Calculated properties

When BaCoSeSO8 (space group Cm) is calculated with DFT (r2SCAN), the volume is 14.3 Å³ per atom.
We ran DFT (r2SCAN) on the (100) surface of BaCaGe (space group Pnma) (4.2 Å film) and found that its surface energy is 0.54 J/m².
When Au2Cu (001) (space group I4/mmm) (22.9-Å-thick slab) is calculated with hybrid DFT (HSE06) (remark: doubtful: it includes the strain energy of another functional's geometry), the surface energy is 0.78 J/m².
We ran DFT (r2SCAN) on Pd7CuP2 (100) (space group I4/mmm) (3.9-Å-thick slab) and found that its work function is 4.68 eV.
We ran rVV10 on CdSnAt4 (space group P21/m) and found that its bulk modulus is 19 GPa.
We ran hybrid DFT (HSE06) on S_{Se} (site 2 of 6) in MgCd2Se3 (space group Cm) (substitution level 1/12) (remark: doubtful: it includes the strain energy of another functional's geometry) and found that its substitution energy is -0.07 eV.
We ran DFT (PBEsol) on a neutral P vacancy (next to 1 Al and 3 Ga) in Ga5Al3N4P4 (space group R3m) (48-atom cell, from the pure elements) and found that its formation energy is 1.30 eV.
When CeY3S6 (space group P21/m) is calculated with PBEsol+SOC, the theoretical band gap is 0.00 eV.
When the (11-20) surface of wurtzite GaP (space group P63mc) (5.7 Å film) is calculated with HSE06@PBE, the theoretical band gap is 1.81 eV. In the lab, GaP (P63mc) shows a band gap of 2.19 eV (nanostructure, film, 10 K, photoluminescence excitation).
We ran DFT (PBEsol) on MgZr3Pt2PdIn2 (space group Amm2) and found that its lowest optical phonon at the zone centre (negative if imaginary) is 84.43 cm⁻¹.
We ran r²SCAN+D4 on AgAlS2 (space group Pna21) and found that its theoretical smallest direct gap is 2.650 eV. In experiments on AgAlS2 (I-42d), the band gap is 3.13 eV (single crystal, room-temperature gap).
When a neutral Yb vacancy (12-fold site) in Yb3Cu4Si4 (space group C2/m) (33-atom cell) is calculated with DFT (r2SCAN), the mean outward shift of the defect site's first shell of neighbours is -0.073 Å and the largest shift of a host atom is 0.144 Å.
We ran r²SCAN+rVV10 on Nb_{Ge} in orthorhombic CuGeO3 (substitution level 1/6) (remark: not the ground state) and found that its lattice constant a is 7.891 Å, its lattice constant b is 3.006 Å, its lattice constant c is 4.930 Å, its mean distance from the doped site to its 4 nearest neighbours is 1.862 Å and its change in volume per atom is 0.392 %.
We ran DFT (PBEsol) on Cd2Hg2STe3 (space group R3m) and found that its elastic constant C44 is 12.05 GPa, its Poisson's ratio (Hill average) is 0.359, its longitudinal speed of sound in a polycrystal is 3.026 km/s, its transverse speed of sound in a polycrystal is 1.418 km/s and its elastic Debye temperature is 149.8 K.
When Ta5W3 (space group R32) is calculated with HSE12s (remark: doubtful: it includes the strain energy of another functional's geometry), the energy of mixing from W and Ta in the Pm-3n structure is 20.32 meV/atom.
When Pd6AgBi (space group P4/mmm) is calculated with PET-OMat-S (machine-learned potential), the volume is 16.7 Å³ per atom.